YSc₃In₃N₇ (R3m, no. 160) by PET-OMat-S (machine-learned potential) -> incompressibility 173 GPa
CrGeTe₂(100) surface (Pnnm, no. 58), t_film = 13.6 Å by DFT (LDA) -> work function φ 4.6 eV
B11 TiAg(110) surface (P4/nmm, no. 129), t_film = 6.1 Å by DFT-PBEsol -> ⟨dNN⟩ 2.768 Å, slab thickness between the outermost nuclei 4.095 Å, shortest interatomic distance 2.712 Å
PtSeTe (Cm) by rev-vdW-DF2 -> average DOS within approximately ±0.2 eV of the Fermi level 0.360 states/eV per atom
YSc₂AlN₄ (R3m, no. 160), neutral Sc vacancy (site 2 of 2), 32-atom supercell, referenced to the pure elements by DFT (LDA) -> defect formation energy 10.3 eV
MgCdZn₂O₄ (P3m1, no. 156) by DFT (LDA) -> calculated widest DOS gap near the Fermi level EF 0.567 eV, calculated gap between the highest occupied and lowest unoccupied levels 0.567 eV
ordered Ge₀.₅Si₀.₅O₂(001) surface (P2₁/c, no. 14), t_film = 9.3 Å by DFT (LDA) -> ionization energy 7.5 eV
ZrSiC₂(112̄0) surface (R3m, no. 160), t_film = 4.9 Å by DFT (LDA) (remark: doubtful: it includes the strain energy of another functional's geometry) -> surface energy 1.9 J/m²
CuPt-ordered In₀.₅Ga₀.₅Sb(112̄0) surface (R3m, no. 160), t_film = 4.5 Å by DFT-PBEsol -> ⟨dNN⟩ 2.656 Å, slab thickness between the outermost nuclei 3.031 Å, shortest interatomic distance 2.606 Å
WS2, neutral S vacancy in a sheet, 36-atom cell by DFT-HSE06 -> E_vac − E_CBM 4.2 eV
AsTe (P6₃/mmc, no. 194) by DFT-PBEsol -> a 3.904 Å, unit-cell parameter c 7.561 Å, density ρ 6.741 g/cm³, ⟨dNN⟩ 2.941 Å, average distance from As to its 6 nearest neighbors 2.941 Å
CoAg (R-3m), (11-20) surface, 8.0 Å film by DFT-PBEsol -> surface energy 1.4 J/m²
WMo₂(001) surface (Fmmm, no. 69), t_film = 20.0 Å by DFT-PBEsol -> surface energy 3.1 J/m²
C (carbon) (R3̄m, no. 166), sheet, 2 ML by rev-vdW-DF2 (remark: without LO-TO splitting) -> ω_max(Γ) 1573 cm⁻¹
ordered GaSe₀.₇₅S₀.₂₅ (Imm2, no. 44), neutral interstitial Se, 32-atom supercell, referenced to the pure elements by optB88-vdW (remark: doubtful: it includes the strain energy of another functional's geometry) -> defect formation energy 2.3 eV
CaHfSi2 (Amm2), (010) surface, 6.0 Å film by DFT (LDA) -> surface energy 1.8 J/m²
Heusler Ni₂MgSn(110) surface, t_film = 8.6 Å by DFT-PBE (remark: doubtful: it includes the strain energy of another functional's geometry) -> surface energy 0.9 J/m²
Ni₂Cu₃(100) surface (C2/m, no. 12), t_film = 7.2 Å by r2SCAN+rVV10 (remark: doubtful) -> average DOS within approximately ±0.2 eV of the Fermi level 0.963 states/eV per atom
Ba₄Si₃GeO₁₂ (P1, no. 1) by DFT-r2SCAN (remark: doubtful: it includes the strain energy of another functional's geometry) -> BaGeO₃–BaSiO₃ mixing energy (P212121 endmembers as reference) 2.238 meV per atom
InGaO₃(0001) surface (R3̄, no. 148), t_film = 4.7 Å by MACE-MPA-0 (machine-learned potential) -> surface energy 1.3 J/m²
HfSiO4 (I41/amd), (110) surface, 4.7 Å film by DFT-PBEsol -> ionization energy 7.9 eV
SrZn2N2 (P2/m), (110) surface, 10.2 Å film by r2SCAN+D3(BJ) (remark: doubtful: the gap is so narrow that the bands may be crossed or inverted) -> calculated E_gap 0.0 eV [expt.: bulk SrZn2N2 (P-3m1): band gap = 1.6 eV (powder)]
Mg₃Al₂N₄ (C2/c, no. 15), substitutional Na on the Mg site (12-fold site), x_Na = 8.33% by mBJ -> highest spin moment of any atom 0.124 μB
orthorhombic barium bromide(001) surface (Pnma, no. 62), t_film = 19.7 Å by DFT-r2SCAN -> E_vac − E_CBM 1.6 eV
Na₄BaSrCd₂Sb₄ (Pm, no. 6) by SevenNet-l3i5 (machine-learned potential) -> polycrystalline transverse sound velocity 1.189 km s⁻¹, Debye temperature derived from elastic moduli 127.3 K
FeW₃Co₂Ni₂ (Cmm2, no. 35) by MACE-MPA-0 (machine-learned potential) -> formation enthalpy 0.0 eV/atom
MgSnN₂ (magnesium tin nitride) (P6̄m2, no. 187), substitutional O on the N site (next to 3 Mg and 2 Sn), sublattice concentration 1/16 by DFT-PBE -> average DOS within approximately ±0.4 eV of the Fermi level 0.049 states/eV per atom
Co₂Pd (P3̄m1, no. 164) by DFT-PBE -> net spin moment 1.3 μB per atom
ZrSn₂S₄Se₂ (P3m1, no. 156), substitutional Nb on the Zr site, sublattice concentration 1/4 by MACE-MPA-0+D3(BJ) (machine-learned potential) -> ΔE_sub 1.9 eV
PbCdSSe(101̄0) surface (P6₃mc, no. 186), t_film = 10.7 Å by HSE06@PBE -> calculated minimum vertical band gap 2.142 eV
Cd₂HgSeTe₂ (P3m1, no. 156) by DFT-PBEsol -> formation enthalpy -0.3 eV/atom
WTaN₂ (P6̄m2, no. 187), neutral N vacancy, 36-atom supercell, referenced to the pure elements by MACE-MPA-0 (machine-learned potential) -> defect formation energy 2.2 eV